PBEsol+U predicts that tetragonal MoFr$_2$OI$_5$ (I4mm, No. 107) (-1.5% [110] uniaxial strain) (remark: not the ground state) has a net spin moment of 0.1 μB per atom.

optPBE-vdW predicts that trigonal ordered Ti$_{0.25}$Zr$_{0.75}$S$_{1.25}$Se$_{0.75}$ (P3m1, No. 156) has an E$_f$ of -1.5 eV/atom.

DFT (r2SCAN) gives monoclinic ordered SbP$_{0.75}$As$_{1.25}$Al (Cm, No. 8) (remark: without LO-TO splitting) a highest Γ-point phonon frequency of 469 cm-1.

rev-vdW-DF2 predicts that r-BN (R3m, No. 160) (+3% [11-20] uniaxial strain) has a frequency of the lowest Γ-point optical mode (negative values denote imaginary frequencies) of 744.6 cm-1.

hybrid DFT (HSE06) predicts that orthorhombic Al$_4$CO$_4$ (Cmc2$_1$, No. 36) has a frequency of the lowest Γ-point optical mode (negative values denote imaginary frequencies) of 158.7 cm-1.

r2SCAN+rVV10 predicts that orthorhombic NiZnYGe$_2$ (F222, No. 22) has an atomic volume of 17 Å3/atom.

DFT (r2SCAN) gives monoclinic CdAg$_2$GeSeTe$_3$ (Cm, No. 8) ([100] axis strained by +2%, remaining dimensions unchanged) (remark: doubtful: the gap is so narrow that the bands may be crossed or inverted) a theoretical band gap E$_g$ of 0.1 eV.

hybrid DFT (HSE06) predicts that tetragonal ordered Ga$_{0.5}$Al$_{0.5}$N (P4/nmm, No. 129) (sheared by +1.5% between the [110] and [001] axes) has a theoretical minimum direct band gap of 3.596 eV.

PET-OMat-S (machine-learned potential) gives tetragonal Al$_2$Ir$_5$La (I4/mmm, No. 139) an E$_f$ of -0.5 eV/atom.

SCAN+rVV10 predicts that rhombohedral ordered In$_{0.25}$Ga$_{0.25}$Al$_{0.5}$N (R3m, No. 160) has a theoretical minimum direct band gap of 1.390 eV.

PET-MAD-S 1.6 (machine-learned potential) gives tetragonal PtMo$_2$Nb (P4/mmm, No. 123) an elastic stiffness coefficient c$_{11}$ of 211.1 GPa, an elastic stiffness coefficient c$_{12}$ of 260.1 GPa, an elastic stiffness coefficient c$_{13}$ of 157.2 GPa, an elastic stiffness coefficient c$_{33}$ of 273.8 GPa and an elastic stiffness coefficient c$_{44}$ of 65.50 GPa.

r2SCAN+D3(BJ) predicts that tetragonal Ba$_3$SiS$_5$ (I4/mcm, No. 140) has a theoretical band gap E$_g$ of 2.6 eV.

DFT (r2SCAN) gives cubic PdFe$_3$C (Pm-3m, No. 221) a net spin moment of 1.8 μB per atom.

DFT (r2SCAN) gives wurtzite InAs (P6$_3$mc, No. 186) (-0.8% [0001] uniaxial strain) an average lateral strain of 0.173 %.

HSE06+D3 predicts that monoclinic ordered GaSe$_{0.5}$S$_{0.5}$ (P2/m, No. 10) has a theoretical band gap E$_g$ of 2.2 eV.

hybrid DFT (HSE06) gives triclinic ZnCuAgSiTe$_3$Se (P1, No. 1) a highest Γ-point phonon frequency of the simulation cell of 368.1 cm-1 and an AgCuZnSiSe$_4$–AgCuZnSiTe$_4$ mixing energy (I-4 endmembers as reference) of 10.14 meV per atom.

hybrid DFT (HSE06) predicts that tetragonal Ir$_2$LaBaGe$_2$ (P4mm, No. 99) (remark: doubtful: it relaxed to a cell whose proportions differ from the given one's by over 8%) has an elastic stiffness coefficient c$_{33}$ of 14.84 GPa, an elastic stiffness coefficient c$_{44}$ of 19.88 GPa, a ν$_H$ of 0.151, a polycrystalline longitudinal elastic wave velocity v$_l$ of 2.857 km/s, an isotropic aggregate V$_S$ of 1.832 km/s and a θ$_D$ from the mean sound velocity of 203.6 K.

hybrid DFT (HSE06) predicts that tetragonal BeMgGe$_2$P$_4$ (I-4, No. 82) (under biaxial strain of +2% in the (110) plane, other dimensions fixed) has a ⟨d$_{NN}$⟩ of 2.308 Å, a shortest bond length from P to its first coordination sphere of 2.237 Å and a longest center-to-vertex distance in the P coordination polyhedron of 2.511 Å.

DFT (r2SCAN) gives Ba2LuAsO6 (Fm-3m) a theoretical density of 7.660 g/cm³, a ⟨d$_{NN}$⟩ of 2.102 Å, a cell parameter a of 8.133 Å and a mean bond length between the As site and its 6 nearest neighbours of 1.865 Å.

r2SCAN+D3(BJ)-ATM predicts that monoclinic MgBa$_2$O$_2$Cl$_2$ (C2/m, No. 12) has an E$_f$ of -2.8 eV/atom.

DFT (r2SCAN) predicts that MoBr3 (R-3c) (remark: not the ground state) has an atomic volume of 27 Å3/atom. Measurements on MoBr3 (Pmmn) find a volume of 28.53 Å³/atom (diffraction).

hybrid DFT (HSE06) gives VCuAu2 (I-4m2) (remark: not the ground state; doubtful: the cell isn't fully relaxed) a frequency of the lowest Γ-point optical mode (negative values denote imaginary frequencies) of -232.2 cm-1.

DFT-LDA gives tetragonal Ge$_2$Si (I4$_1$/amd, No. 141) (+1% equibiaxial strain in (110)) an atomic volume of 22 Å3/atom.

LAK predicts that monoclinic Y$_6$Sb$_3$Te$_2$Se (C2/m, No. 12) has a mean density of states in a window of roughly ±0.4 eV centred on E$_F$ of 0.382 states/eV per atom.